DFT results

When P$_{4}$STi$_{2}$ (P$\bar{6}$m2, hexagonal) is calculated with PET-OMAD-S (machine-learned potential) (remark: without LO-TO splitting), the highest-frequency Γ mode without LO–TO splitting is 489 cm-1.

We ran DFT-PBEsol on BiSb (R3m, rhombohedral) ((11$\bar{2}$0) plane strained biaxially by +3%) (remark: without LO-TO splitting) and found that its highest-frequency Γ mode without LO–TO splitting is 123 cm-1.

We ran PET-OMAD-S (machine-learned potential) on w-BN (P6$_{3}$mc, hexagonal) (remark: without LO-TO splitting) and found that its highest-frequency Γ mode without LO–TO splitting is 1132 cm-1. As measured, BN (hexagonal, AA' stacking, P63/mmc) has a highest zone-centre phonon of 1366 cm⁻¹ (Raman spectroscopy).

We ran rev-vdW-DF2 on InTe (P6$_{3}$/mmc, hexagonal) (in the InSe lattice) (remark: without LO-TO splitting) and found that its highest-frequency Γ mode without LO–TO splitting is 232 cm-1.